DFT results

Q: What does LAK give for IrCuAl2 (P4/mmm, No. 123) (at 8 GPa)?
A: The V/N is 12.8 Å3/atom.

Q: What does PBEsol give for NaCl-type zinc monoselenide?
A: The V/N is 18.3 Å3/atom.
Measurements on ZnSe (F-43m) find a volume of 22.76 Å³/atom (diffraction).